First-principles data

We ran PBE+D3 on Mg2SiGeO6 (R3) (remark: doubtful) and found that its directionally averaged hole effective mass (harmonic mean) is 2.309 m_0. We ran PBE on a neutral Te-on-Cr antisite (6-fold site) in a sheet of VCr2SeSTe4 (27-atom cell) (remark: not the ground state; doubtful) and found that its average DOS within approximately ±0.4 eV of the Fermi level is 0.499 states/eV per atom, its degree of spin polarisation around EF is -2.22 %, its total spin magnetic moment of the cell is 6.12 μ_B and its maximum local spin moment is 2.506 μ_B. When a neutral Sc vacancy (site 1 of 3) in Sc3BiO6 (R3) (40-atom cell) is calculated with PBEsol (remark: doubtful), the total spin magnetic moment of the cell is 0.498 μ_B and the maximum local spin moment is 0.031 μ_B. When silver at the iron position in CdI2-type iron(II) iodide (1-in-8 replacement) is calculated with rev-vdW-DF2, the average DOS within approximately ±0.4 eV of the Fermi level is 1.008 states/eV per atom, the degree of spin polarisation around EF is -12.09 %, the total spin magnetic moment of the cell is 3.322 μ_B and the maximum local spin moment is 3.401 μ_B. We ran HSE06@PBE on a neutral antimony-on-bismuth antisite defect (next to 4 Se and 2 Te) in a sheet of Bi2InSbTe3Se3 (periodic cell with 20 atoms) and found that its theoretical widest DOS gap near the Fermi level EF is 1.094 eV and its theoretical ε(lowest unoccupied) − ε(highest occupied) is 1.094 eV. We ran MS2 on Ga3AlO6 (R3) and found that its theoretical widest DOS gap near the Fermi level EF is 3.678 eV and its theoretical ε(lowest unoccupied) − ε(highest occupied) is 3.678 eV. When Al0.5Ga1.5O3 (alloy, monoclinic beta, C2/m) is measured, the band gap is 5.15 eV (film, XPS energy loss onset). We ran PBE+D3(BJ) on a two-dimensional structure of indium(III) telluride (In2Te3) (R-3m) (1-layer) and found that its average nearest-neighbour interatomic distance is 2.922 Å, its thickness d from the bottommost to the topmost atom is 7.049 Å and its lattice parameter a is 4.194 Å. When a two-dimensional structure of matlockite-type bismuth oxychloride (1-layer) is calculated with HSE06@PBE, the valence band maximum below the vacuum level is 8.2 eV. We ran HSEsol on Ba4Ta2O9 (P63/m) and found that its theoretical widest DOS gap near the Fermi level EF is 5.641 eV and its theoretical ε(lowest unoccupied) − ε(highest occupied) is 5.641 eV. We ran r2SCAN on the (100) surface of gallium antimonide (GaSb) (I-4m2) (16.3 Å slab) and found that its average nearest-neighbour interatomic distance is 2.804 Å, its extent of the slab's atomic coordinates along the surface normal is 14.04 Å and its minimum atomic pair distance r_min is 2.795 Å. We ran HSE06@PBE on a two-dimensional structure of Hf3S4Se2 (C2/m) (number of layers: 2) and found that its valence band maximum below the vacuum level is 6.3 eV. When Ge2SnN4 (R3m) is calculated with PBEsol, the formation energy is 0.0 eV atom⁻¹. We ran PBEsol on the (001) surface of rock-salt TiN (Fm-3m) (12.7 Å film) and found that its electron work function is 3.0 eV. Experiment gives TiN (Fm-3m) a work function of 3.75 eV. When a sheet of Al5InTeSe3S2 is calculated with LDA (remark: doubtful), the CBM depth below vacuum is 4.1 eV. When the Si3Ge2Sn (11-20) surface (P3m1) (d_slab = 4.0 Å, hydrogen termination) is calculated with r2SCAN, the slab thickness between the outermost non-H nuclei is 2.139 Å and the shortest distance between non-H atoms is 2.336 Å. We ran MACE-MPA-0 (machine-learned potential) on the alpha-cristobalite silica (001) surface (P41212) (10.3 Å slab) and found that its surface energy per unit area is 1.9 J/m2. Experiment gives SiO2 (phase not stated) a mean surface energy of 0.307 J/m² (silica). We ran PBE on a two-dimensional structure of Ta2PdSe6 (C2/m) (1-layer) and found that its total DOS at the Fermi energy is 0.183 states/eV per atom. We ran r2SCAN on the (010) surface of SnSi3 (Fmm2) (9.6 Å film, hydrogen-capped) and found that its γ (relative to bulk and molecular H2) is 0.319 J/m2. When a neutral N vacancy (next to 3 Hf and 3 Nb) in Hf3ZrNb4N8 (P-6m2) (32-atom cell, from the pure elements) is calculated with r2SCAN+SOC (remark: doubtful: it includes the strain energy of another functional's geometry), the ΔEf is 3.2 eV. When the (111) surface of diamond-cubic Ge (Fd-3m) (16.6 Å film, hydrogen-capped) is calculated with PET-OMAD-S (machine-learned potential), the γ (relative to bulk and molecular H2) is 0.280 J/m2. We ran PET-OMAD-S (machine-learned potential) on the Hf2TaC3 (001) surface (Immm) (14.5 Å slab) and found that its surface energy per unit area is 3.4 J/m2. When a two-dimensional structure of SnSSe (C2/m) (1-layer) is calculated with PBE+D3(BJ), the cleaving energy is 0.3 J/m2. When the PdNiGeSi (010) surface (P21/m) (3.4 Å slab) is calculated with PBEsol, the average DOS within approximately ±0.2 eV of the Fermi level is 0.604 states/eV per atom. When the (010) surface of PtPdGe2 (Pmn21) (11.4 Å film) is calculated with PBEsol, the surface energy per unit area is 1.5 J/m2.